AuCdSn2 (space group P-3m1) | PET-OMat-S (machine-learned potential) | shear modulus (Hill average): 10.36 GPa | Young's modulus (Hill average): 28.67 GPa | elastic constant C11: 57.70 GPa | elastic constant C12: 36.33 GPa | elastic constant C13: 26.95 GPa | elastic constant C33: 72.46 GPa
TaSe2 (space group R-3m, no. 166) | PBE+D3(BJ) (remark: doubtful) | Drude plasma energy (along c): 2.291 eV; vs measured: TaSe2 (P63/mmc): plasma energy = 0.746 eV (single crystal, along c, polarised reflectivity)
ordered Cd0.8Hg0.2Te (space group Imm2, no. 44), +1.5% uniaxial strain along [100], other dimensions held | r²SCAN | electron effective mass: 0.06 electron masses
beta-WSi2, +2% biaxial strain in the (11-20) plane, other dimensions held | GGA-PBEsol | lowest optical phonon at the zone centre (negative if imaginary): 141.9 cm⁻¹
ordered W0.25Mo0.75S1.5Te0.5 (space group Imm2, no. 44), -1.5% biaxial strain in the (010) plane | PET-OMAD-S+D3(BJ) (machine-learned potential) | volume: 18 Å³ per atom
cubic AlF3, +2% biaxial strain in the (001) plane, other dimensions held | r²SCAN | energy relative to the unstrained cell: 9.005 meV/atom | mean in-plane stress, positive in tension: 6.737 GPa
ZrTaSiGe (space group Pmmm) | GGA-PBE | formation energy: -0.3 eV per atom
ZnSiO3 (space group Imm2, no. 44), +1.2% uniaxial strain along [100] | SevenNet-l3i5+D3(BJ) (machine-learned potential) | volume: 9 Å³ per atom; vs measured: unstrained ZnSiO3 (C2/c): volume = 11.05 Å³/atom (diffraction)
Sn4Ge4SeTe7 (space group Cm), -1.5% biaxial strain in the (100) plane | PET-MAD-S 1.6 (machine-learned potential) | volume: 30 Å³ per atom
SnSi2Ge3 (space group Cc, no. 9), +1.5% biaxial strain in the (001) plane, other dimensions held | r²SCAN | calculated smallest direct gap: 0.462 eV
CuGaO2 (space group Pna21), -0.5% biaxial strain in the (100) plane | PBE+D3 | calculated band gap: 0.2 eV; vs measured: unstrained CuGaO2 (Pna21): band gap = 1.47 eV (powder, diffuse reflectance absorption edge)
K2ThF6 (space group P-62m) | r²SCAN | shear modulus (Hill average): 21.96 GPa | Young's modulus (Hill average): 57.44 GPa | elastic constant C11: 73.56 GPa | elastic constant C12: 37.61 GPa | elastic constant C13: 24.76 GPa
Ge8Si7C (space group Cm), -1.6% uniaxial strain along [001] | GGA-PBE | density of states within about 0.4 eV of the Fermi level: 0.076 states/eV per atom
1T-HfS2 (space group P-3m1), +1.6% biaxial strain in the (0001) plane | GW (G₀W₀@LDA) | calculated smallest direct gap: 2.919 eV
In4N3As (space group Pmm2), at 5 GPa | LDA | volume: 17 Å³ per atom
BiCl3 (space group C2/m) | PBE+D3(BJ) (remark: without LO-TO splitting) | highest zone-center phonon: 240 cm⁻¹